crystal	space group	case	method	remark	result	expt.
TiReSe4	No. 187	-	DFT (PBE)	-	average DOS within approximately ±0.2 eV of the Fermi level 0.639 states/eV per atom; spin polarisation of the electronic states near the Fermi level 35.61 %; maximum local spin moment 0.358 μ_B	-
TaWTe4	No. 187	-	LDA (VWN)	-	average DOS within approximately ±0.2 eV of the Fermi level 0.542 states/eV per atom	-
TiMoN2	No. 25	(100) plane strained biaxially by +1%	DFT-LDA	doubtful	average DOS within approximately ±0.2 eV of the Fermi level 0.094 states/eV per atom	-
CSi3	No. 166	-	DFT-LDA	-	average DOS within approximately ±0.2 eV of the Fermi level 0.290 states/eV per atom; Voigt–Reuss–Hill shear modulus 35.59 GPa; E_VRH 97.89 GPa; c11 253.7 GPa; c12 102.8 GPa; c13 64.02 GPa	-
Au2CuInSn4	No. 10	under uniaxial strain of +1.5% in the [100] direction	r2SCAN meta-GGA	-	average DOS within approximately ±0.2 eV of the Fermi level 0.405 states/eV per atom; E_strain 0.892 meV atom⁻¹; σ (uniaxial, tension positive) 0.855 GPa	-
In2NP	No. 156	under uniaxial strain of +1.6% in the [1-100] direction	LAK	-	average DOS within approximately ±0.2 eV of the Fermi level 0.070 states/eV per atom	-
211 MAX phase Ti2AlC	-	-	LDA (VWN)	-	average DOS within approximately ±0.2 eV of the Fermi level 0.350 states/eV per atom	-
Hg2SSe	Amm2	at 1 GPa	r2SCAN meta-GGA	-	average DOS within approximately ±0.2 eV of the Fermi level 0.328 states/eV per atom; average vF 5.701 10⁵ m/s	-
WAl4	No. 87	(100) plane strained biaxially by -2.4%	DFT (PBE)	doubtful: the cells may differ in a second way, such as a distortion that only some of them made, so their differences needn't come from the stated change	average DOS within approximately ±0.2 eV of the Fermi level 0.342 states/eV per atom; E_strain 3.368 meV atom⁻¹; average in-plane normal stress (+ tensile, − compressive) -3.203 GPa	-
SnSiTe	No. 129	under biaxial strain of +2.4% in the (001) plane, other dimensions fixed	r²SCAN+rVV10	-	average DOS within approximately ±0.2 eV of the Fermi level 0.390 states/eV per atom; average in-plane normal stress (+ tensile, − compressive) 3.260 GPa	-
ZrCS	C2/m	+2% biaxial strain in the (001) plane	AM05	-	average DOS within approximately ±0.2 eV of the Fermi level 0.221 states/eV per atom	-
Mn2STe	No. 8	-	RPBE	doubtful	average DOS within approximately ±0.2 eV of the Fermi level 0.246 states/eV per atom; spin polarisation of the electronic states near the Fermi level -31.41 %	-
PdNi3GeSi3	Pm	-2.25% biaxial strain in the (100) plane, other dimensions held	PW91	-	average DOS within approximately ±0.2 eV of the Fermi level 0.256 states/eV per atom	-
CoAl	No. 198	-	DFT (PBE)	-	average DOS within approximately ±0.2 eV of the Fermi level 0.796 states/eV per atom; spin polarisation of the electronic states near the Fermi level -10.28 %; maximum local spin moment 0.372 μ_B	-
Sn2PbSi	P-4m2	on the lattice of Sn2GeSi	r2SCAN meta-GGA	-	average DOS within approximately ±0.2 eV of the Fermi level 0.051 states/eV per atom	-
B2 RuAl	No. 221	-	r2SCAN meta-GGA	-	average DOS within approximately ±0.2 eV of the Fermi level 0.749 states/eV per atom; average vF 5.861 10⁵ m/s	-
Ta2Nb3C5	No. 187	-	revTPSS	-	average DOS within approximately ±0.2 eV of the Fermi level 0.794 states/eV per atom	-
L10 PdFe	-	-	DFT (PBE)	-	average DOS within approximately ±0.2 eV of the Fermi level 0.711 states/eV per atom; average vF 4.442 10⁵ m/s; spin polarisation of the electronic states near the Fermi level -58.83 %; maximum local spin moment 3.119 μ_B	ordered moment 3.01 μB (for Fe, extrapolated from room temperature to 0 K, by neutron diffraction)
hexagonal close-packed Tc	-	at 20 GPa	DFT (PBE)	-	average DOS within approximately ±0.2 eV of the Fermi level 0.969 states/eV per atom; average vF 5.589 10⁵ m/s	-
HgGe2SnTe5	No. 156	-	DFT-LDA	-	average DOS within approximately ±0.2 eV of the Fermi level 0.577 states/eV per atom	-
AgIn	No. 221	-	DFT (PBEsol)	-	average DOS within approximately ±0.2 eV of the Fermi level 0.385 states/eV per atom; c11 62.81 GPa; c12 75.26 GPa; c44 1.42 GPa	-
In	No. 221	-	DFT-LDA	-	average DOS within approximately ±0.2 eV of the Fermi level 0.513 states/eV per atom; average vF 14.02 10⁵ m/s; c11 98.99 GPa; c12 18.92 GPa; c44 -4.36 GPa	-
ThCr2Si2-type BaRu2As2	-	-	r2SCAN meta-GGA	-	average DOS within approximately ±0.2 eV of the Fermi level 0.342 states/eV per atom	-
ZrCrN2	No. 123	(001) plane strained biaxially by +0.75%	DFT (PBEsol)	-	average DOS within approximately ±0.2 eV of the Fermi level 0.359 states/eV per atom; average vF 5.702 10⁵ m/s; spin polarisation of the electronic states near the Fermi level 19.16 %; maximum local spin moment 2.566 μ_B; E_strain 1.882 meV atom⁻¹; average in-plane normal stress (+ tensile, − compressive) 4.356 GPa	-